DFT results

Formula, Space group, System, measured, Functional, Result
Pd₆NiBi, P4/mmm, +1% uniaxial strain along [001], -, PBEsol, unit-cell parameter a 3.958 Å; c lattice constant 7.778 Å; density ρ 12.35 g/cm3; average nearest-neighbor distance ⟨dNN⟩ 2.708 Å; shortest Pd–neighbor distance in the first coordination shell 2.678 Å; maximum first-shell Pd–neighbour separation r_max 2.875 Å
YFe₄Cu₃O₁₂, Im3̄, spins parallel, "YFe4Cu3O12 (Im-3): a = 7.308 Å (300 K, diffraction)", PBEsol, unit-cell parameter a 7.111 Å; density ρ 6.417 g/cm3; average nearest-neighbor distance ⟨dNN⟩ 1.918 Å
MnFeRhGe, F-43m, -0.8% biaxial strain in the (111) plane, -, PBEsol, unit-cell parameter a 5.801 Å; density ρ 9.743 g/cm3; average nearest-neighbor distance ⟨dNN⟩ 2.502 Å; shortest Fe–neighbor distance in the first coordination shell 2.500 Å; maximum first-shell Fe–neighbour separation r_max 2.547 Å; strain along the (111) plane normal 0.645 %
WTiS₂Se₂, P6̄m2, +1.2% biaxial strain in the (0001) plane, -, r2SCAN+D3(BJ), unit-cell parameter a 3.355 Å; c lattice constant 12.40 Å; density ρ 6.232 g/cm3; average nearest-neighbor distance ⟨dNN⟩ 2.492 Å; shortest Ti–neighbor distance in the first coordination shell 2.443 Å; maximum first-shell Ti–neighbour separation r_max 2.443 Å
Co₅Pd, P4/mmm, -, -, PBEsol, unit-cell parameter a 2.538 Å; c lattice constant 10.39 Å; density ρ 9.951 g/cm3; average nearest-neighbor distance ⟨dNN⟩ 2.442 Å; shortest Pd–neighbor distance in the first coordination shell 2.538 Å; maximum first-shell Pd–neighbour separation r_max 2.627 Å
Ga₃In₄As₄Sb₃, R3m, at 6 GPa, -, r2SCAN, unit-cell parameter a 4.204 Å; c lattice constant 72.05 Å; density ρ 6.024 g/cm3; average nearest-neighbor distance ⟨dNN⟩ 2.496 Å; shortest Sb–neighbor distance in the first coordination shell 2.575 Å; maximum first-shell Sb–neighbour separation r_max 2.748 Å
Mo₅Cr, C2/m, -1% uniaxial strain along [010], -, r2SCAN, unit-cell parameter a 9.847 Å; lattice parameter b 3.080 Å; c lattice constant 6.228 Å; density ρ 9.849 g/cm3; average nearest-neighbor distance ⟨dNN⟩ 2.663 Å; shortest Cr–neighbor distance in the first coordination shell 2.655 Å
Ba2Ca2Zn2AsPBi2, Cm, at 1.5 GPa, -, HSE06, unit-cell parameter a 18.12 Å; lattice parameter b 4.452 Å; c lattice constant 7.088 Å; density ρ 5.862 g/cm3; average nearest-neighbor distance ⟨dNN⟩ 2.854 Å; shortest Bi–neighbor distance in the first coordination shell 2.757 Å
Hf₂TiNi₄Ge₄, Immm, -0.8% uniaxial strain along [010], -, r2SCAN, unit-cell parameter a 3.889 Å; lattice parameter b 6.363 Å; c lattice constant 12.75 Å; density ρ 9.788 g/cm3; average nearest-neighbor distance ⟨dNN⟩ 2.457 Å; shortest Ge–neighbor distance in the first coordination shell 2.347 Å
CaTiGe2O7, C2, +1% biaxial strain in the (001) plane, -, HSE06, unit-cell parameter a 6.933 Å; lattice parameter b 8.548 Å; c lattice constant 4.735 Å; density ρ 4.162 g/cm3; average nearest-neighbor distance ⟨dNN⟩ 1.805 Å; shortest O–neighbor distance in the first coordination shell 1.723 Å
MnCo₂Ni₅, Cmmm, -, -, PBEsol, unit-cell parameter a 4.897 Å; lattice parameter b 7.045 Å; c lattice constant 4.904 Å; density ρ 9.152 g/cm3; average nearest-neighbor distance ⟨dNN⟩ 2.438 Å
ScNiBi₂, P4/nmm, -, -, r2SCAN, unit-cell parameter a 4.458 Å; c lattice constant 8.984 Å; density ρ 9.701 g/cm3; average nearest-neighbor distance ⟨dNN⟩ 2.847 Å; shortest Ni–neighbor distance in the first coordination shell 2.629 Å; maximum first-shell Ni–neighbour separation r_max 3.153 Å